Calculated properties

[LDA] Ga2AlN3 (P-3m1), at 8 GPa: calculated bandgap = 1.7 eV [measured: Ga2AlN3 (alloy, P63mc): band gap 4.09 eV (film, photoluminescence peak)]
[r²SCAN] Cd4KP3 (R-3m), (0001) in-plane biaxial strain of +3% (remark: doubtful: so small a gap may close between the k-points): calculated bandgap = 0.1 eV
[PBEsol] Hf5N8Si (R-3m): calculated bandgap = 1.0 eV
[HSEsol] CuI2Li (Pmn2_1): calculated bandgap = 3.4 eV
[PBE+D3(BJ)] K4As3 (Cmcm): calculated bandgap = 0.0 eV
[LDA] ordered In0.25Sc0.5Al0.25N (P-4m2), (001) biaxial strain, ε∥ = +1.5%, ε⊥ = 0: calculated bandgap = 1.8 eV
[PBE0@PBE] Ta3SeI7 (P63mc), at 2 GPa: calculated bandgap = 1.9 eV
[HSE06+D3(BJ)-ATM] In3Ga4AlN8 (Pm): calculated bandgap = 1.7 eV
[PW91] ordered Zr0.4Ti0.6N (R-3m), (0001) biaxial strain, ε∥ = +1%, ε⊥ = 0: calculated bandgap = 0.0 eV
[HSE06] MnZn2S3 (I-4m2): calculated bandgap = 3.6 eV
[PBEsol] AlMo6Pt (Pm-3): calculated bandgap = 0.0 eV
[HSE06] hexagonal-diamond Ge, +0.5% strain applied along the [11-20] axis: calculated bandgap = 0.2 eV